Q: What does DFT-PBEsol give for TiZr2N2O (I4/mmm)?
A: The unit-cell edge length a is 3.174 angstrom, the lattice parameter c is 13.24 angstrom, the mass density is 6.827 g/cc and the mean nearest-neighbour distance is 2.174 angstrom.

Task: estimate the PBE+U result for TiNiNaF6 (P321).
Answer: unit-cell edge length a 9.088 angstrom and lattice parameter c 4.634 angstrom

Q: What does DFT-PBE give for Sn4Ge2SeTe5 (P3m1) (ε_biax = -1.5% in the (0001) plane)?
A: The unit-cell edge length a is 4.303 angstrom, the lattice parameter c is 22.54 angstrom, the mass density is 6.144 g/cc, the mean nearest-neighbour distance is 2.954 angstrom, the minimum first-shell coordination distance d_min of Sn is 2.878 angstrom and the maximum distance from Sn to its first-shell neighbors is 3.375 angstrom.

Experiment gives Mn3Na2O7 (P-1) a = 6.656, b = 6.835, c = 7.522 Å (295 K, laboratory powder XRD, on the paper's own axes).
Task: estimate the PBE+U result for Mn3Na2O7 (P-1).
Answer: unit-cell edge length a 6.824 angstrom, unit cell dimension b 6.836 angstrom and lattice parameter c 7.694 angstrom

Q: What does DFT-PBE give for YGdO2 (R3m) (ε_biax = +1% in the (0001) plane)?
A: The unit-cell edge length a is 3.814 angstrom, the lattice parameter c is 18.37 angstrom, the mass density is 5.986 g/cc, the mean nearest-neighbour distance is 2.294 angstrom, the minimum first-shell coordination distance d_min of Gd is 2.348 angstrom and the maximum distance from Gd to its first-shell neighbors is 2.380 angstrom.

Q: What does DFT (LDA) give for GeSi3 (R-3m)?
A: The unit-cell edge length a is 7.721 angstrom, the lattice parameter c is 9.448 angstrom, the mass density is 3.205 g/cc and the mean nearest-neighbour distance is 2.355 angstrom.

Experiment gives TaAlO4 (C2/m) a = 12.135, b = 3.776, c = 6.449 Å (database entry for the structure in Z. Anorg. Allg. Chem. 596, on the paper's own axes). Experiment gives unstrained TaAlO4 (alumotantite, Pbcn) a density of 7.47 g/cm³.
Task: estimate the DFT-PBE result for TaAlO4 (C2/m) (+4.5% [010] uniaxial strain).
Answer: unit-cell edge length a 12.07 angstrom, unit cell dimension b 3.984 angstrom, lattice parameter c 6.460 angstrom, mass density 6.081 g/cc, mean nearest-neighbour distance 1.878 angstrom and minimum first-shell coordination distance d_min of Al 1.829 angstrom

Q: What does DFT-PBE give for GaIn4N3As2 (R3m) (at a pressure of 5 GPa)?
A: The unit-cell edge length a is 3.692 angstrom, the lattice parameter c is 47.65 angstrom, the mass density is 6.385 g/cc, the mean nearest-neighbour distance is 2.230 angstrom, the minimum first-shell coordination distance d_min of In is 2.136 angstrom and the maximum distance from In to its first-shell neighbors is 2.559 angstrom.

Task: estimate the DFT-PBE result for ZrHf3O8 (P-4m2) (ε_biax = -1% in the (001) plane).
Answer: unit-cell edge length a 3.571 angstrom, lattice parameter c 10.52 angstrom, mass density 9.342 g/cc, mean nearest-neighbour distance 2.069 angstrom, minimum first-shell coordination distance d_min of O 2.068 angstrom and maximum distance from O to its first-shell neighbors 2.070 angstrom

Q: What does DFT-PBE give for WMoTi2CN (Imm2) (ε_biax = +1% in the (001) plane)?
A: The unit-cell edge length a is 4.238 angstrom, the unit cell dimension b is 4.320 angstrom, the lattice parameter c is 8.386 angstrom, the mass density is 8.687 g/cc, the mean nearest-neighbour distance is 2.036 angstrom and the minimum first-shell coordination distance d_min of C is 2.053 angstrom.

Q: What does DFT (LDA) give for NiCoFe2 (Pmmm) (ε_biax = -2% in the (001) plane)?
A: The unit-cell edge length a is 2.366 angstrom, the unit cell dimension b is 3.366 angstrom, the lattice parameter c is 4.898 angstrom, the mass density is 9.764 g/cc, the mean nearest-neighbour distance is 2.366 angstrom and the minimum first-shell coordination distance d_min of Fe is 2.366 angstrom.

When unstrained CaMg2As2 (Al2CaSi2 type, P-3m1) is measured, the density is 3.4 g/cm³ (X-ray density). When unstrained CaMg2As2 (CaAl2Si2 type, trigonal, P-3m1) is measured, a = 4.34, c = 7.13 Å (literature diffraction).
Q: What does DFT-PBEsol give for CaMg2As2 (P-3m1) (-0.8% biaxial strain in the (0001) plane)?
A: The unit-cell edge length a is 4.303 angstrom, the lattice parameter c is 7.076 angstrom, the mass density is 3.491 g/cc, the mean nearest-neighbour distance is 2.707 angstrom, the minimum first-shell coordination distance d_min of As is 2.624 angstrom and the maximum distance from As to its first-shell neighbors is 3.037 angstrom.